First-principles data

[rVV10] La2SnI2 in P-3m1, trigonal: volume per atom = 40.7 A^3/atom
[r2SCAN meta-GGA] Mg2Ir3Zn3 in Amm2, orthorhombic: formation enthalpy = -0.30 eV/atom
[HSE06 hybrid DFT] ScTe3, neutral Sc monovacancy in a sheet, simulation box of 32 atoms (remark: doubtful): workfunction = 5.11 eV
[DFT (PBEsol)] Al5GaP4As2 in Cm, monoclinic: directional harmonic mean hole mass ⟨1/m_h*⟩⁻¹ = 0.271 m0
[N12] LaZrTe3 in C2/m, monoclinic, (001)-oriented surface, 9.4 Å thick layer (remark: doubtful: it includes the strain energy of another functional's geometry): γ_surf = 0.27 J/m2
[r2SCAN+SOC] In5AlP2As4 in Cm, monoclinic: calculated maximum bandgap in the neighbourhood of the Fermi energy = 0.636 eV, calculated energy gap between occupied and unoccupied states = 0.636 eV
[r2SCAN meta-GGA] MgPtIn4 in I4/mcm, tetragonal, (100)-oriented surface, 3.4 Å thick layer (remark: doubtful: the k-mesh, or the interpolation on it, may be too coarse): workfunction = 4.00 eV
[DFT (PBEsol)] LaAu2GaSn in P4/nmm, (100) surface, 9.1 Å film: DOS within ~0.2 eV of E_F = 0.622 states/eV per atom
[DFT (PBEsol)] Zr2Zn3 in Fdd2, orthorhombic, (100)-oriented surface, 9.3 Å thick layer: DOS within ~0.2 eV of E_F = 1.245 states/eV per atom
[MACE-MPA-0 (machine-learned potential)] CaY2Ag6 in P6/mmm, hexagonal, neutral H interstitial defect, 27-atom simulation cell, with respect to the elemental phases: formation enthalpy = -0.23 eV
[r2SCAN meta-GGA] Ca3ScTi2O9 in P-3m1, trigonal: volumetric mass density = 3.703 g/cc, ⟨d_NN⟩ = 2.059 Å, a-axis lattice constant = 5.526 Å, unit cell dimension c = 6.868 Å, average distance between Ca and its 12 nearest neighbours = 2.780 Å
[rVV10] FePt2 in I4/mmm, tetragonal, (110)-oriented surface, 9.6 Å thick layer (remark: doubtful: it includes the strain energy of another functional's geometry): γ_surf = 2.20 J/m2
[DFT (PBEsol)] Zn2ZrGe2 in Cmcm, orthorhombic, (110)-oriented surface, 11.2 Å thick layer: workfunction = 4.53 eV
[HISS] Ta2W in P-3m1, trigonal, (10-10)-oriented surface, 7.9 Å thick layer: DOS within ~0.2 eV of E_F = 0.885 states/eV per atom
[r2SCANh] ScInCrWO8 in P3m1, trigonal: calculated E_gap = 3.02 eV
[HSE06 hybrid DFT] WIr2Al in P4/mmm, tetragonal, (110)-oriented surface, 10.0 Å thick layer: calculated E_gap = 0.00 eV
[r2SCAN meta-GGA] KInTe2 in I4/mcm, tetragonal, (100)-oriented surface, 17.1 Å thick layer: CBM depth below vacuum = 4.04 eV
[r2SCAN+D3(BJ)] Ti4Si2CN in P-3m1, trigonal, neutral Ti monovacancy (next to 3 N), simulation box of 32 atoms: DOS within ~0.4 eV of E_F = 0.373 states/eV per atom
[r2SCAN meta-GGA] ScPtGaAl in Cmc21, orthorhombic, Al-site Cd, substituted fraction x = 1/8: DOS within ~0.4 eV of E_F = 0.401 states/eV per atom
[HISS] KNCO in R3m, rhombohedral, (11-20)-oriented surface, 8.3 Å thick layer: E_vac − E_VBM = 7.18 eV
[DFT (PBEsol)] TaNiGa in P-62m, hexagonal, (10-10)-oriented surface, 16.3 Å thick layer: DOS within ~0.2 eV of E_F = 0.714 states/eV per atom
[vdW-DF2] TiTa5W6 in Immm: DOS within ~0.4 eV of E_F = 0.897 states/eV per atom
[HSE06 hybrid DFT] V4Pd3 in P6/mmm, hexagonal: formation enthalpy = -0.01 eV/atom
[HSE06 hybrid DFT] TiVInC in P-3m1, trigonal, neutral vanadium monovacancy, 32-atom simulation cell, with respect to the elemental phases (remark: doubtful: it includes the strain energy of another functional's geometry): formation enthalpy = 2.79 eV
[HISS] YZnAsO in R-3m, (11-20) surface, 9.8 Å film: calculated minimum direct band gap = 1.902 eV; vs lab value: bulk YZnAsO (P4/nmm): band gap = 1.9 eV (optical)
[r2SCAN meta-GGA] scheelite-type YVO4 in I41/a, tetragonal, (101)-oriented surface, 4.6 Å thick layer: E_vac − E_VBM = 7.21 eV
[HSE06 hybrid DFT] Ag6ZnSn2 in Immm, orthorhombic, (110)-oriented surface, 11.4 Å thick layer: DOS within ~0.2 eV of E_F = 0.311 states/eV per atom
[mBEEF] Ni5GeSi in P4/mmm, tetragonal, Ge-site Sn, substituted fraction x = 1/4 (remark: doubtful: it includes the strain energy of another functional's geometry): ΔE_sub = 0.52 eV
[PET-OMAD-S (machine-learned potential)] Ba2GaAsP in Pmmn, orthorhombic, neutral As self-interstitial, 30-atom simulation cell, with respect to the elemental phases: formation enthalpy = 0.04 eV
[HSE06 hybrid DFT] CdZn5S5Te in P3m1, trigonal, neutral Zn monovacancy (site 1 of 5), 36-atom simulation cell, with respect to the elemental phases (remark: doubtful: it includes the strain energy of another functional's geometry): formation enthalpy = 4.55 eV
[r2SCAN+rVV10] SnGe2Si9 in Cm, monoclinic, Sn-site Bi, substituted fraction x = 1/4: calculated maximum bandgap in the neighbourhood of the Fermi energy = 0.464 eV, calculated energy gap between occupied and unoccupied states = 0.000 eV
[AM05] Mg2PtAg2Pd in Pm, monoclinic: DOS within ~0.4 eV of E_F = 0.304 states/eV per atom